r²SCAN gives Rh2FeIn (Fm-3m, no. 225) an E_f of -0.36 eV atom⁻¹.

GGA-PBE gives Y3Sn (Pm-3m) a net magnetic moment μ of 0.00 μB/atom.

r2SCAN+rVV10 predicts that a (10-14) slab of calcite-type indium borate (R-3c, no. 167) (against: CdTe) has an ionisation energy IE at the slab's level of DFT of 7.67 eV and an EA (slab functional) of 4.16 eV.

VASP (PBEsol with hybrid band edges) predicts that boron-doped silicon grown at 1100 °C with a dopant concentration of 10^18 cm⁻³ has a log₁₀ of the hole density in cm⁻³ of 17.95, a log10 of the compensating charge concentration in cm⁻³ of 12.23, a log₁₀ solid solubility (cm⁻³) of 19.78 and a thermodynamic supersaturation of -0.666 eV.

r²SCAN gives YSc(PO4)2 (I-4m2, no. 119) a net magnetic moment μ of 0.00 μB/atom.

HSE predicts that RbCdBr3 (rubidium cadmium bromide) (Pnma, no. 62) has a calculated E_gap of 4.10 eV.

r²SCAN gives Y2Zr2Cu7Al4 (Cmm2, no. 35) a net magnetic moment μ of 0.00 μB/atom.

r2SCAN+rVV10 predicts that a (110) slab of CsFe(CN)3 (Fm-3m, no. 225) (no spin) has an E_vac − E_VBM of 5.81 eV.

HSE06+D3 predicts that 2H beta-gallium selenide has a calculated E_gap of 1.76 eV. When it is measured, the band gap is 2.0 eV.

r²SCAN gives Na3Er2Cl9 (R32, no. 155) a density of 3.14 g/cm3 and a decomposition energy (negative if stable) of 11 meV per atom.

r2SCAN+rVV10 predicts that Tl3NbSe4 (I-43m, no. 217) has an atomic volume of 30.3 Å³/atom.

r2SCAN+D4 gives a (001) slab of LaSI (lanthanum sulfide iodide) (P4/nmm, no. 129) a surface energy γ of 0.30 J m-2.

the study of a defect (r2SCAN, against HSE06's band edges) gives interstitial H in Li3InO3 (R-3) an energy of formation of the defect with the Fermi energy at the gap centre, in the growth limit that favours it of -0.19 eV.

r2SCAN+rVV10 gives Cs2ZnH4 (P-3m1, no. 164) a calculated E_gap of 3.47 eV.

r²SCAN gives BaNiGa3 (I4mm, no. 107) an atomic volume of 20.7 Å³/atom.

Our DFT code (PBE) predicts that Ti Σ7(21-30) with Pt has a grain boundary energy of 0.377 J m-2, a grain boundary segregation energy of -0.573 eV per solute, a weakest-bound solute segregation energy of -0.573 eV and a GB excess volume of 0.513 Å.

r2SCAN+rVV10 predicts that Th2H(NH2)N2 (Cm, no. 8) has a density of 8.30 g/cm3 and a cohesive energy (E_coh) of 5.47 eV atom⁻¹.

r2SCAN hyperfine tensor predicts that VV⁰ in 3C-SiC with cap Ge and back Sn at (+0.5, +0.5, +0.5)% strain has a b(¹³C) at C1 of 20.3 MHz.

HSE predicts that KNaLu2O4 (R-3m, no. 166) has a calculated E_gap of 5.50 eV.

r²SCAN predicts that interstitial H in LaPt2Al2 (I4/mmm) has a binding energy of a single interstitial H atom of -0.03 eV, a partial atomic volume of a single added H atom of 4.7 Å^3 and a change in total cell magnetisation on addition of one hydrogen atom of 0.00 μ_B.

r²SCAN predicts that Sc3Si5 (P-62m, no. 189) has an atomic volume of 16.7 Å³/atom.

r2SCAN+rVV10 gives Eu2NiRhI (P-6m2, no. 187) an atomic volume of 25.8 Å³/atom.

PBEsol against the same mixture gives Ta3N5 (Cmcm) (compare: mixture) a formation energy with respect to competing phases (PBEsol) of -3 meV per atom.

GGA-PBE gives a (001) slab of BaY4In3Sn2 (P4/mmm, no. 123) a surface energy γ of 0.57 J m-2.

BEEF-vdW predicts that H_i in DyZrGa6 (Fm-3m, no. 225) (remark: 4f moments left out) has a binding energy of a single interstitial H atom of -1.01 eV, a partial atomic volume of a single added H atom of 6.0 Å^3 and a change in total cell magnetisation on addition of one hydrogen atom of 0.00 μ_B.

HSE gives AgPb4O4Cl (P4/n, no. 85) a calculated E_gap of 3.02 eV.

r²SCAN predicts that Ba3AlSnF5 (R3m) has an atomic volume of 21.9 Å³/atom.

r²SCAN predicts that ThAl2Si2 (I4/mmm) has an atomic volume of 18.5 Å³/atom.

HSE06 with charge correction, with the valence edge from PBE+U shifted to HSE06 gives the Ca–P complex in 8-nm-thick Ga19In17N36 a defect level position above Ev of 0.8054 eV.

GGA-PBE gives the (010) surface of CuZnTe2 (Pmc21) a surface energy γ of 0.26 J m-2.

r2SCAN+rVV10, against HSE06's band edges gives interstitial H in delafossite CuAlO2 (R-3m) a depth of the donor charge transition level from the CBM of 2.95 eV, a Hi acceptor level above the VBM of 2.44 eV and a deepest defect level measured from the nearest band edge of 1.07 eV.

r²SCAN predicts that EuPt2Si2 (P4/nmm, no. 129) has an E_f of -1.07 eV atom⁻¹.